First-principles data

Q: What does MACE-MPA-0 (machine-learned potential) give for Mn4RuGe [Cmmm]?
A: The G_H is 75.77 GPa, the Hill Young's modulus E_H is 194.6 GPa, the isotropic Poisson ratio (VRH) is 0.284, the longitudinal sound velocity v_l (polycrystalline) is 5.270 km/s, the S-wave velocity of the polycrystalline material is 2.893 km/s and the θ_D from elastic constants is 419.1 K.

Q: What does MACE-MPA-0 (machine-learned potential) give for Fe4Co3Ni [I4/mmm]?
A: The G_H is 87.50 GPa, the Hill Young's modulus E_H is 228.5 GPa, the single-crystal elastic constant C11 is 351.9 GPa, the single-crystal elastic constant C12 is 71.90 GPa, the single-crystal elastic constant C13 is 166.6 GPa and the single-crystal elastic constant C33 is 250.3 GPa.

Q: What does PET-OMat-S (machine-learned potential) give for HfMnRhRu [P-42m]?
A: The G_H is 80.33 GPa, the Hill Young's modulus E_H is 209.8 GPa, the single-crystal elastic constant C11 is 267.6 GPa, the single-crystal elastic constant C12 is 142.4 GPa, the single-crystal elastic constant C13 is 133.4 GPa and the single-crystal elastic constant C33 is 265.9 GPa.

Task: estimate the EAM (force field) result for Au7Al3 [C2/m] (remark: doubtful: it relaxed to a cell whose proportions differ from the given one's by over 8%).
Answer: G_H 25.49 GPa, Hill Young's modulus E_H 71.74 GPa, isotropic Poisson ratio (VRH) 0.407, longitudinal sound velocity v_l (polycrystalline) 3.378 km/s, S-wave velocity of the polycrystalline material 1.336 km/s and θ_D from elastic constants 175.4 K

Task: estimate the MACE-MPA-0 (machine-learned potential) result for YLuSc2O6 [P-3m1].
Answer: G_H 65.00 GPa, Hill Young's modulus E_H 169.7 GPa, single-crystal elastic constant C11 225.9 GPa, single-crystal elastic constant C12 115.7 GPa, single-crystal elastic constant C13 103.4 GPa and single-crystal elastic constant C33 212.4 GPa

Q: What does MACE-MPA-0 (machine-learned potential) give for Co2PdSe4 [P1] (P1 order)?
A: The G_H is 26.30 GPa, the Hill Young's modulus E_H is 70.65 GPa, the maximum zone-centre vibrational frequency of the computational cell is 202.3 1/cm, the total energy with respect to the C2/m-ordered phase is 23.88 meV per atom, the isotropic Poisson ratio (VRH) is 0.343 and the longitudinal sound velocity v_l (polycrystalline) is 3.914 km/s.

Task: estimate the PET-OMat-S (machine-learned potential) result for trititanium aluminide [Pm-3n].
Answer: G_H 40.91 GPa, Hill Young's modulus E_H 108.6 GPa, single-crystal elastic constant C11 187.7 GPa, single-crystal elastic constant C12 63.20 GPa, single-crystal elastic constant C44 30.70 GPa and isotropic Poisson ratio (VRH) 0.327
Measurements on Ti3Al (P63/mmc) find a shear modulus of 59 GPa, a Young's modulus of 151 GPa and a Poisson's ratio of 0.31 (polycrystal, 298 K).

Task: estimate the PET-OMat-S (machine-learned potential) result for CoFe8Pt3 [P2/m].
Answer: G_H 54.91 GPa, Hill Young's modulus E_H 144.5 GPa, isotropic Poisson ratio (VRH) 0.316, longitudinal sound velocity v_l (polycrystalline) 4.177 km/s, S-wave velocity of the polycrystalline material 2.167 km/s and θ_D from elastic constants 307.8 K

Q: What does SG4 give for TlVN2 [Fd-3m]?
A: The G_H is 23.67 GPa, the Hill Young's modulus E_H is 66.51 GPa, the single-crystal elastic constant C11 is 134.9 GPa, the single-crystal elastic constant C12 is 107.5 GPa and the single-crystal elastic constant C44 is 34.10 GPa.

Q: What does r²SCAN give for NaLuTe2 [R-3m]?
A: The G_H is 22.05 GPa, the Hill Young's modulus E_H is 54.27 GPa, the single-crystal elastic constant C11 is 74.18 GPa, the single-crystal elastic constant C12 is 18.56 GPa and the single-crystal elastic constant C13 is 18.20 GPa.

Q: What does r²SCAN give for Ti5Sn [Cmmm]?
A: The G_H is 59.56 GPa, the Hill Young's modulus E_H is 152.9 GPa, the isotropic Poisson ratio (VRH) is 0.283, the longitudinal sound velocity v_l (polycrystalline) is 5.948 km/s, the S-wave velocity of the polycrystalline material is 3.270 km/s and the θ_D from elastic constants is 415.7 K.

Q: What does PET-OMat-S (machine-learned potential) give for Ti3Te2Se [R32]?
A: The G_H is 64.38 GPa, the Hill Young's modulus E_H is 157.9 GPa, the single-crystal elastic constant C11 is 149.4 GPa, the single-crystal elastic constant C12 is 53.99 GPa, the single-crystal elastic constant C13 is 64.30 GPa and the single-crystal elastic constant C33 is 220.0 GPa.